Simulation summary

| crystal | symmetry | case | observed | functional | remark | result |
|---|---|---|---|---|---|---|
| FeCuI₄ | I-4, tetragonal | - | - | r2SCAN | not the ground state | lowest optical phonon at the zone centre (negative if imaginary) 40.22 cm⁻¹ |
| NiLiHf | I4mm, tetragonal | - | - | r2SCAN | - | resistivity times mean free path, ρλ (in the basal plane) 14.89 10⁻¹⁶ Ω m²; resistivity times mean free path, ρλ (along c) 19.50 10⁻¹⁶ Ω m² |
| SnCaO₃ | Cmcm, orthorhombic | under uniaxial strain of +1% in the [100] direction | - | HSE06 | - | calculated smallest direct gap 4.218 eV |
| InCu₂Ca | Fm-3m, cubic | - | - | HISS+SOC | - | density of states within about 0.2 eV of the Fermi level 0.365 states/eV per atom; mean Fermi velocity 8.726 10⁵ m/s |
| BaB₂HfO₆ | R-3, rhombohedral | - | - | HSE06 | - | lattice constant a 5.144 Å; lattice constant c 17.18 Å; density 5.486 g/cm³; mean distance to the nearest neighbour 1.582 Å; shortest distance from B to its first shell of neighbours 1.369 Å; longest distance from B to its first shell of neighbours 1.369 Å |
| ordered Ta₁.₅Nb₀.₅Mn | Fmm2, orthorhombic | - | - | r2SCAN | - | density 13.03 g/cm³; mean distance to the nearest neighbour 2.577 Å; lattice constant a 5.068 Å; lattice constant b 8.578 Å; lattice constant c 8.743 Å; mean distance from Nb to its 15 nearest neighbours 3.001 Å |
| CSi₂Ge₃ | Imm2, orthorhombic | - | - | LDA | - | density of states within about 0.2 eV of the Fermi level 0.043 states/eV per atom |
| CoPdAg2In | P3m1 | - | - | HSE06 | - | volume 18.7 Å³ per atom |
| SnIn₂ZnO₆ | R3, rhombohedral | - | - | PBEsol+D3 | - | hole mass (harmonic mean over directions) 1.983 m_e; shear modulus (Hill average) 61.17 GPa; Young's modulus (Hill average) 162.9 GPa; elastic constant C11 283.3 GPa; elastic constant C12 148.8 GPa |
| ZrScV10 | C2/m | - | - | PBEsol | - | lowest optical phonon at the zone centre (negative if imaginary) -112.3 cm⁻¹ |
| Al₂Rh₃Fe | P4/mmm, tetragonal | under uniaxial strain of +3% in the [100] direction | - | HSE06 | - | density of states within about 0.2 eV of the Fermi level 0.202 states/eV per atom; spin polarisation near the Fermi level -14.93 %; largest spin moment on one atom 3.671 μB; energy relative to the unstrained cell 3.406 meV/atom; uniaxial stress, positive in tension 5.758 GPa |
| TaZrLaO₆ | P-31c, trigonal | - | - | PBEsol | doubtful | hole mass (harmonic mean over directions) 1.886 m_e |
| AgCr2BiF8 | I422 | - | - | M06-2X | - | magnetic moment 0.67 μB per atom |
| Sn₂Sc₆N | P-3m1, trigonal | - | - | r2SCAN | - | density of states within about 0.2 eV of the Fermi level 1.211 states/eV per atom |
| Ga₃CdRh₂ | Fmmm, orthorhombic | - | - | TPSS | - | density of states within about 0.2 eV of the Fermi level 0.465 states/eV per atom |
| FeCoB | Ima2 | - | - | HSEsol | - | magnetic moment 1.51 μB per atom |
| V₂Sr₂BaO₈ | R3m, rhombohedral | - | - | revPBE0 | - | volume 15.2 Å³ per atom |
| SrO2 | I4/mmm | - | - | DSH | - | calculated band gap 6.80 eV |
| TlRbSb₂S₄ | C2, monoclinic | - | - | WC | - | calculated smallest direct gap 1.295 eV |
| Sr₆As₃I₂Cl | C2/m, monoclinic | - | - | r2SCAN | - | density 4.140 g/cm³; mean distance to the nearest neighbour 3.158 Å; lattice constant a 7.945 Å; lattice constant b 13.76 Å; lattice constant c 8.075 Å; β of the conventional cell 109.1 ° |
| InGa2PSb2 | P3m1 | at 6 GPa | - | r2SCAN | - | calculated band gap 0.00 eV |
| ZnGeAs2 | P-4m2 | - | ZnGeAs2 (I-42d): thermal conductivity = 0.11 W/(cm K) (300 K), thermal conductivity = 10.5 W/(m K) (298 K), thermal conductivity = 11 W/(m K) (300 K) | PET-MAD-S 1.6 (machine-learned potential) | - | mean lattice thermal conductivity at 300 K 26.95 W/(m K); lattice thermal conductivity across the c axis at 300 K 28.41 W/(m K); lattice thermal conductivity along the c axis at 300 K 24.03 W/(m K); mean lattice thermal conductivity at 300 K with a single isotope of each element 28.32 W/(m K) |
| ordered Al₀.₅Ga₀.₅Co | Fm-3m, cubic | - | - | r2SCAN | without LO-TO splitting | highest zone-center phonon 347 cm⁻¹ |
| InLa₂Si | P4/mmm, tetragonal | cell parameters taken from La₂InGa | - | HSE06 | - | calculated band gap 0.00 eV |